First-principles data

formula & symmetry & case & theory & remark & volume [Å³ per atom] & expt. \\
\hline
ST12 germanium & - & (001)-plane biaxial strain: +3% & hybrid DFT (HSE06) & - & 21.7 & unstrained Ge (P43212): volume 20.45 Å³/atom (diffraction) \\
fcc copper & - & uniaxial strain ε = +1% along [110] & DFT-PBEsol & - & 11.4 & unstrained Cu (Fm-3m): volume 11.50 Å³/atom (diffraction) \\
VPd3 & Pm-3m & - & SevenNet-0 (machine-learned potential) & not the ground state & 14.9 & VPd3 (I4/mmm): volume 14.34 Å³/atom (diffraction) \\
wurtzite ZnO & P63mc & - & r2SCAN+D4 & - & 11.7 & volume 11.90 Å³/atom (298 K, diffraction) \\
Lu2B & Fm-3m & - & SevenNet-l3i5 (machine-learned potential) & - & 20.5 & - \\
tetragonal AuGaSe₂ & #122 & - & WC & - & 24.5 & - \\
rhombohedral Al₆BP₇ & #160 & - & DFT-PBEsol & - & 19.2 & - \\
rhombohedral ZnTe (zinc telluride) & #166 & - & PET-MAD-S 1.6+D3(BJ) (machine-learned potential) & - & 27.4 & ZnTe (F-43m): volume 28.08 Å³/atom (diffraction) \\
tetragonal AlPt₆Ta & #123 & - & DFT (r2SCAN) & - & 15.2 & - \\
triclinic Pd₂Sn₂Sr & #2 & - & DFT-PBEsol & - & 23.3 & - \\
In5N2PAs2 & R3m & - & HSE03 & - & 22.3 & - \\
rhombohedral Cd₂Pb₂SeTe₃ & #160 & - & DFT (LDA) & - & 36.6 & - \\
tetragonal Ag₂Ba₄CoCuN₂ & #139 & - & SevenNet-l3i5 (machine-learned potential) & - & 25.9 & - \\
hexagonal H (hydrogen) & #194 & under an applied pressure of 1 GPa & rVV10 & doubtful: two programs disagree under rVV10 & 8.3 & - \\
trigonal KS₂Sb & #164 & - & DFT-PBEsol & - & 25.6 & - \\
tetragonal BGaLi₂Te₄ & #82 & - & DFT (r2SCAN) & - & 26.9 & - \\
rhombohedral AuCuLaMg & #160 & - & DFT-PBEsol & - & 21.5 & - \\
KInCl2 & R-3m & - & PET-OMat-S (machine-learned potential) & - & 42.7 & - \\
solid hydrogen peroxide (HO) & P41212 & +2.4% biaxial strain in the (110) plane & PET-OMat-S+D3(BJ) (machine-learned potential) & - & 8.1 & unstrained HO (P41212): volume 8.24 Å³/atom (diffraction) \\
B20 GeRu & - & - & BEEF-vdW & - & 14.7 & - \\
trigonal C₆Si₅Ta & #156 & - & MS-B86bl & - & 11.1 & - \\
trigonal Al₂Au₂MgSr & #164 & - & HSEsol+SOC & - & 21.1 & - \\
rhombohedral BaZrO₃ (barium zirconium oxide) & #167 & - & SevenNet-0 (machine-learned potential) & - & 15.4 & BaZrO3 (Pm-3m): volume 14.73 Å³/atom (diffraction) \\
tetragonal AgO₂Sr & #123 & uniaxial strain ε = +0.8% along [001] & hybrid DFT (HSE06) & - & 15.0 & - \\
GeAs2Te4 & R-3m & -1.2% biaxial strain in the (0001) plane & r2SCAN+rVV10+SOC & - & 27.5 & - \\
SrRhCoP2 & I-4m2 & - & MS-PBEl & - & 17.5 & - \\
tetragonal Al₂STe₂ & #109 & - & DFT-PBEsol & - & 33.7 & - \\
orthorhombic LaPtSb & #63 & - & DFT-PBEsol & - & 24.6 & - \\
cubic BiF₆Y & #225 & - & r2SCAN+D3(BJ)-ATM & - & 21.8 & - \\
KAgH3 & I4/mmm & - & hybrid DFT (HSE06) & - & 14.6 & - \\
orthorhombic Nb₅W & #65 & - & DFT-PBEsol & - & 17.1 & - \\
rhombohedral Cu₅Mg & #155 & - & PET-OMat-S (machine-learned potential) & - & 12.8 & - \\